DFT results

SbSiSeS₂ (P-1, #2) was studied in rev-vdW-DF2, where its calculated bandgap energy equals 0.74 eV.
Within DD-r2SCANH with spin-orbit coupling, ScNaCs₂I₆ (Fm-3m, #225) is found to have a calculated bandgap energy of 4.27 eV. As measured, it has an optical gap of 3.1 eV (powder, diffuse reflectance).
Within HSE06, AgTlTe (Pnma, #62) is found to have a calculated bandgap energy of 1.11 eV.
Na2Te (Fm-3m) was studied in HSE06, where its calculated bandgap energy equals 2.94 eV.